DFT results

Crystal; Symmetry; System; expt.; Functional; Remark; Result
orthorhombic HRhS2; Pmn21; -; -; sX-LDA; -; calculated min. direct gap 1.554 eV
tetragonal Co4Ni5; I4/mmm; -; -; SevenNet-0 (machine-learned potential); -; "Hill shear modulus 72.57 GPa; Young's modulus E in the Hill approximation 194.0 GPa; elastic modulus C11 313.1 GPa; elastic modulus C12 107.2 GPa; elastic modulus C13 171.3 GPa; elastic modulus C33 256.6 GPa"
L12 Pt3Ag; Pm-3m; uniaxial strain ∥ [110]: +0.5%; unstrained Pt3Ag (Pm-3m): volume = 14.83 Å³/atom (diffraction); PET-OMAD-S (machine-learned potential); -; atomic volume 15.3 Å³ per atom
tetragonal Ce2MoO6; I-42m; -; -; HSE06; -; magnetization M 0.22 μ_B/atom
tetragonal MgScRhPt; P-42m; -; -; MACE-MPA-0 (machine-learned potential); -; "Hill shear modulus 41.06 GPa; Young's modulus E in the Hill approximation 111.5 GPa; highest zone-center phonon frequency of the computed cell 312.1 cm⁻¹; energy relative to the F-43m ordering 10.59 meV/atom; ν_H 0.358"
trigonal Ti3S3Se2Te; P3m1; -; -; optB88-vdW; doubtful: it includes the strain energy of another functional's geometry; heat of formation -1.38 eV atom⁻¹
LiBi2NbO6; R3; R3 order with 40% unlike pairs; -; PBEsol; doubtful: a label or description may not fit the structure that was computed; "50th-percentile optical transition energy 5.482 eV; configurational energy relative to the ordered R3 structure containing 71% unlike pairs 68.53 meV/atom"
Ti6In2O; Fm-3m; -; -; MACE-MPA-0 (machine-learned potential); -; "Hill shear modulus 43.51 GPa; Young's modulus E in the Hill approximation 117.3 GPa; energy relative to the P-3m1 phase 14.26 meV/atom; ν_H 0.349"
tetragonal YLuAu4O8; I-4; -; -; PBEsol; -; heat of formation -1.39 eV atom⁻¹
hexagonal WSe2; P-6m2; +3% (0001) biaxial strain, out-of-plane dimension fixed; unstrained WSe2 (P63/mmc): band gap = 1.16 eV (single crystal, indirect, photocurrent spectroscopy); TM; -; calculated electronic band gap 0.87 eV
TaW2ReS8; Cm; +2% uniaxial strain along [001], other dimensions held; -; LDA; -; mean density of states in a window of roughly ±0.4 eV centred on E_F 0.358 states/eV per atom
Pd2Au3In2; C2/m; -; -; r2SCAN; -; lowest q = 0 optical phonon frequency ν_opt (minus sign if imaginary) 52.28 cm⁻¹
Cr2Ru5Rh5; Pmmm; -; -; r2SCAN; -; mean density of states in a window of roughly ±0.4 eV centred on E_F 1.104 states/eV per atom
cubic In2MnZnF6; Fm-3m; -; -; PBEsol; -; "E_MCA (positive: easy axis, negative: easy plane) 0.000 meV/atom; MAE per unit volume (positive for easy-axis anisotropy) 0.000 MJ/m³; orbital magnetic moment μ_L of the most magnetic species 0.000 μ_B; ν_H 0.362; longitudinal wave velocity of the polycrystalline aggregate 4.589 km/s; polycrystalline transverse sound velocity 2.135 km/s"
tetragonal ordered In0.75Ga0.25P; I-42m; -; -; r2SCAN; -; "density 4.608 g/cm3; average nearest-neighbor distance ⟨d_NN⟩ 2.444 angstrom; lattice parameter along the a axis 5.791 angstrom; c lattice constant 11.56 angstrom; mean distance between the phosphorus site and the 4 closest atoms 2.508 angstrom"
Ta4ReWTiMn; Pmm2; -; -; PBEsol; -; atomic volume 15.8 Å³ per atom
W2SnS6; P3m1; -3% biaxial strain in the (0001) plane; -; HSE06+D3(BJ); -; calculated min. direct gap 1.702 eV
trigonal Ac2SeTeH2; P-3m1; -; -; TASK; doubtful; hole effective mass (harmonic mean over directions) 1.188 mₑ
orthorhombic C12H4N4S3; Pna21; at 1.5 GPa; -; MACE-MPA-0+D3(BJ) (machine-learned potential); -; lowest q = 0 optical phonon frequency ν_opt (minus sign if imaginary) 24.43 cm⁻¹
monoclinic C6Br6; P21/c; (100)-plane biaxial strain: +0.75%; -; r2SCAN+D3(BJ)-ATM+SOC; -; hole effective mass (harmonic mean over directions) 2.353 mₑ
monoclinic InSH; Pm; -; -; HSE06+D3(BJ); -; calculated min. direct gap 2.639 eV
Ti2AlC MAX phase; P63/mmc; -; -; HSE06; -; atomic volume 13.7 Å³ per atom
PbS; Amm2; +0.5% biaxial strain in the (001) plane; unstrained PbS (phase not stated): band gap = 0.41 eV (bulk value); r2SCAN; -; calculated electronic band gap 0.30 eV
hexagonal WAu2; P6/mmm; -; -; r2SCAN; -; Debye temperature Θ_D from the average sound velocity 235.5 K